| Formula | Space group | System | Functional | Volume [Å³ per atom] | experiment |
|---|---|---|---|---|---|
| trigonal lithium metaniobate | - | - | MS-B86bl | 10.9 | volume 10.62 Å³/atom (293 K, diffraction) |
| CaCsAt3 | P6_3/mmc, No. 194 | - | AM05+SOC | 51.4 | - |
| Sc2Se2Te | Immm, No. 71 | (100) biaxial strain, ε = +1% | DFT (r2SCAN) | 27.5 | - |
| TlNaS2 | R3m, No. 160 | - | DFT-PBEsol | 22.3 | - |
| Zn6NbZrY4 | C2/m, No. 12 | - | SG4 | 19.9 | - |
| W2N | Pnnm | - | DFT (r2SCAN) | 12.2 | - |
| TaW | P4/nmm | - | DFT (LDA) | 16.2 | - |
| TiSe2 (titanium(IV) selenide) | P6_3mc, No. 186 | (0001) biaxial strain, ε = -1.6% | optB88-vdW | 22.4 | unstrained TiSe2 (P-3m1): volume 21.80 Å³/atom (diffraction) |
| Heusler AlCu2Ti | - | -1.5% [110] uniaxial strain | PET-OMat-S (machine-learned potential) | 13.6 | unstrained AlCu2Ti (Fm-3m): volume 13.66 Å³/atom (diffraction) |
| BN (boron nitride) | F-43m, No. 216 | -1% [111] uniaxial strain | DFT-PBEsol | 5.8 | unstrained BN (F-43m): volume 5.91 Å³/atom (diffraction) |
| Pt (platinum) | - | +1% [001] uniaxial strain | PET-OMat-S (machine-learned potential) | 15.6 | unstrained Pt (Fm-3m): volume 15.09 Å³/atom (diffraction) |
| Hf2N2S | Immm, No. 71 | -3.6% [010] uniaxial strain | DFT-PBEsol | 16.2 | - |
| Nb2CuSb3 | P-4m2, No. 115 | +0.75% [001] uniaxial strain | rev-vdW-DF2 | 20.0 | - |
| PbSi7C2Ge6 | Imm2, No. 44 | +0.8% [001] uniaxial strain | MACE-MPA-0 (machine-learned potential) | 19.5 | - |
| WRb3O3F3 | R3, No. 146 | - | DFT-PBEsol | 18.9 | - |
| Cu2SrTe2 | I4/mmm, No. 139 | -2.4% [100] uniaxial strain | HSE12s+SOC | 24.6 | - |
| InCu2Mg | Fm-3m, No. 225 | - | PET-OMAD-S (machine-learned potential) | 15.4 | - |
| CaAs2 | P21/m | - | DFT (r2SCAN) | 23.2 | - |
| InScS3 | P2_1/m, No. 11 | -0.75% [010] uniaxial strain | PET-OMat-S+D3(BJ) (machine-learned potential) | 23.4 | - |
| Pb3ZrSr4O12 | P-1, No. 2 | (010) biaxial strain, ε = +0.8% | r2SCAN+SOC | 14.6 | - |
| SiSSe | C2/m, No. 12 | (001) biaxial strain, ε = -1.5% | HSE06+D3 | 27.4 | - |
| ZnCu2Br4 | P-42m, No. 111 | 3 GPa | DFT (r2SCAN) | 23.2 | - |
| Au2Ge2BiSb | Pm, No. 6 | +1% [001] uniaxial strain | DFT-PBEsol | 22.3 | - |
| RhAsTe | Pca21 | - | DFT-PBEsol | 19.4 | - |
| AgCuN2C2O2 | C2/m, No. 12 | - | r2SCAN+D3(BJ) | 14.1 | - |
| GaInAg | Ima2, No. 46 | - | DFT (r2SCAN) | 20.2 | - |
| CaSrF4 | I4_1/amd, No. 141 | - | hybrid DFT (HSE06) | 15.0 | - |
| L21 AlCu2Mn | - | - | DFT (r2SCAN) | 12.9 | volume 13.17 Å³/atom (diffraction) |
| CdMg2O3 | P-3m1, No. 164 | - | DFT (LDA) | 10.4 | - |
| Pt2YBa | P4/mmm, No. 123 | - | hybrid DFT (HSE06) | 24.5 | - |
| CoNiCu2 | I-4m2 | - | DFT (r2SCAN) | 11.2 | - |
| Ca2AgGa | P4/mmm | - | DFT (LDA) | 22.7 | - |